P1 Sc4 Se3 (Pm3̄m, #221) by HSE03 (remark: doubtful) → density of states within about 0.2 eV of the Fermi energy 0.490 states/eV per atom
B1 Co2 Ga2 La1 (P4/mmm, #123) by HSE06 → enthalpy of formation -0.42 eV atom⁻¹
Ge2 W1 (I4/mmm, #139) by r2SCAN → calculated VBM–CBM gap 0.00 eV
TiVC (Pmn21) by BEEF-vdW → cell volume per atom 12.1 Å³ per atom
Cd1 Hg1 S4 Zn2 (Cm, #8), [010] axis strained uniaxially by +0.75% by r2SCAN → lattice parameter a 14.66 Å, cell length b 3.993 Å, c-axis lattice parameter 6.924 Å, crystallographic density D_x 5.270 g/cm^3, ⟨d_NN⟩ 2.393 Å, shortest S nearest-neighbour distance 2.320 Å
defect chalcopyrite zinc selenogallate (I4̄, #82) by PBEsol → calculated VBM–CBM gap 1.45 eV; vs measured: band gap = 2.47 eV (powder, 295 K, diffuse reflectance)
Cu3 Ru1 (I4/mmm, #139) by PET-MAD-S 1.6 (machine-learned potential) (remark: without LO-TO splitting) → highest Γ-point phonon frequency 253 cm⁻¹
As1 Au2 Cs4 P1 (Amm2, #38) by PBEsol → bulk modulus 18 GPa
Al3 Ge1 Sr2 (Pmm2, #25) by PET-OMat-S (machine-learned potential) → cell volume per atom 27.1 Å³ per atom
Hf2 N4 V1 Zr1 (P3m1, #156) by HSE12 → calculated VBM–CBM gap 0.00 eV
Ir1 Rh1 Sn1 Zn1 (F4̄3m, #216) by HSE06 (remark: without LO-TO splitting) → highest Γ-point phonon frequency 193 cm⁻¹
Ru5Ni (P4/mmm) by HSE06 (remark: without LO-TO splitting) → highest Γ-point phonon frequency 254 cm⁻¹
B2 Ca1 O6 Si1 (R3̄, #148), ε_biax = -1% in the (112̄0) plane by MACE-MPA-0 (machine-learned potential) → cell volume per atom 9.5 Å³ per atom
Ca3 Sb8 Sr1 (Cm, #8) by r2SCAN → bulk modulus 35 GPa
AcCuSeO6 (P312), on the lattice of AcCuTeO6 by r2SCAN (remark: doubtful: two programs disagree under PBEsol) → maximum atom-resolved spin moment 0.973 Bohr magnetons
Ga3 Hg3 I3 Se1 Te2 (P31m, #157) by rVV10 → cell volume per atom 33.4 Å³ per atom
Ga2 Sb1 (P6₃/mmc, #194), [0001] axis strained uniaxially by +1.2% by r2SCAN → average transverse strain -0.288 %
Ru1 Ti4 (I4/m, #87), same cell size and shape as Zr₄Ru by r2SCAN → lowest optical phonon frequency at Γ (imaginary shown as negative) 33.31 cm⁻¹
Al4 As1 P7 Sr6 (P1, #1) by PBEsol → bulk modulus 54 GPa
B3 N2 P1 (I4̄m2, #119) by PBEsol → bulk modulus 274 GPa
As1 Ga3 P2 (P3m1, #156), ε_biax = +3% in the (0001) plane by PBEsol+D3(BJ) → cell volume per atom 21.8 Å³ per atom
Mg5 S1 Te4 (I4̄m2, #119) by MACE-MPA-0 (machine-learned potential) → enthalpy of formation -0.98 eV atom⁻¹
γ-P3N5 (Imm2), -3% uniaxial strain along [100] by r2SCAN → lattice parameter a 2.533 Å, cell length b 12.91 Å, c-axis lattice parameter 4.438 Å, crystallographic density D_x 3.729 g/cm^3, ⟨d_NN⟩ 1.658 Å, shortest N nearest-neighbour distance 1.555 Å; vs measured: P3N5 (Imm2): a = 2.613, b = 12.872, c = 4.4 Å (diffraction, on the paper's own axes); unstrained P3N5 (γ, Imm2): density = 3.65 g/cm³
Pb3CdSn2Te6 (Amm2) by r²SCAN+SOC (remark: doubtful: it includes the strain energy of another functional's geometry) → enthalpy of formation -0.35 eV atom⁻¹